| crystal | space group | system | observed | theory | atomic volume [Å3/atom] |
|---|---|---|---|---|---|
| NiGe2 (nickel digermanide) | C2/m | - | - | r2SCAN | 15.0 |
| SrNb2O6 | Pbcn | - | SrNb2O6 (P21/c): volume = 13.18 Å³/atom (diffraction) | PBEsol | 13.3 |
| Ba2AuCuAs2 | P-6m2 | at 8 GPa | - | r2SCAN | 23.7 |
| CuZrP2 | P4/nmm | - | - | mBEEF | 14.9 |
| Ta3Mo5 | P4/mmm | - | - | r2SCAN | 16.4 |
| Sr2Au3Ag4 | Fmmm | +1.5% uniaxial strain along [001] | - | MACE-MPA-0 (machine-learned potential) | 22.6 |
| CdTe (cadmium telluride) | P6_422 | - | CdTe (F-43m): volume = 34.01 Å³/atom (diffraction) | PBEsol | 30.4 |
| Zr3TiO8 | P-43m | - | - | rigid-ion Morse (force field) | 11.1 |
| GeSnTe2 | P4/mmm | - | - | LDA | 27.7 |
| CsCdZn3As3 | Pmm2 | - | - | OFR2 | 23.7 |
| Li2InBS4 | Ama2 | - | - | r2SCAN | 18.8 |
| double perovskite strontium aluminum niobate | - | - | - | r2SCAN+rVV10 | 11.7 |
| Ti2SnSSe5 | P3m1 | - | - | r2SCAN+D3(BJ) | 23.0 |
| PtNi7 | P-6m2 | - | - | MEAM (force field) | 11.5 |
| C28H16N2 | C2/c | pressurized to 4.5 GPa | C28H16N2 (C2/c) at ambient pressure: volume = 10.38 Å³/atom (190 K, diffraction) | PET-MAD-S 1.6+D3(BJ) (machine-learned potential) | 8.3 |
| C40 vanadium disilicide | - | - | volume = 12.82 Å³/atom (diffraction) | PBEsol | 12.4 |
| AlAuF6 | R-3 | - | - | SevenNet-l3i5 (machine-learned potential) | 12.7 |
| famatinite-type In3GaAs4 | I-42m | +3% uniaxial strain along [001] | - | PET-OMat-S (machine-learned potential) | 28.4 |
| Ta3W2Mo3 | Pmmm | under biaxial strain of +2% in the (001) plane | - | rev-vdW-DF2 | 16.8 |
| C4H7BrINTe2 | Cc | -1% [001] uniaxial strain | - | PET-OMat-S (machine-learned potential) | 18.3 |
| Nb3SbO8F4 | Pmm2 | - | - | r2SCAN | 15.1 |
| LiBa2AgP2 | P-6m2 | - | - | LC-ωPBE | 25.2 |
| TiMoTaO6 | P-31c | +3% [11-20] uniaxial strain | - | SevenNet-0 (machine-learned potential) | 11.8 |
| V3Se4 | P-1 | +1.5% [100] uniaxial strain | unstrained V3Se4 (C2/m): volume = 18.24 Å³/atom (diffraction) | PBEsol | 17.2 |
| BaSr3O8 | Fmmm | -1% [001] uniaxial strain | - | PET-OMAD-S (machine-learned potential) | 15.5 |
| Eu2Pt6Si | C2/m | - | - | PET-OMat-S (machine-learned potential) | 18.6 |
| Sc5SeS4 | Immm | -1% [100] uniaxial strain | - | r2SCAN | 18.1 |
| U4ReOsAl6 | P-3m1 | +3% uniaxial strain along [0001] | - | LDA | 17.3 |
| Hg5SeTe4 | I-4m2 | - | - | r2SCAN | 34.4 |
| CsKNa2Te2 | P4mm | - | - | r2SCAN | 38.2 |
| VTiSi4 | F222 | under biaxial strain of +1.5% in the (001) plane | - | PBEsol | 13.4 |
| SiSe (silicon monoselenide) | Imma | - | - | r2SCAN+D3(BJ) | 26.2 |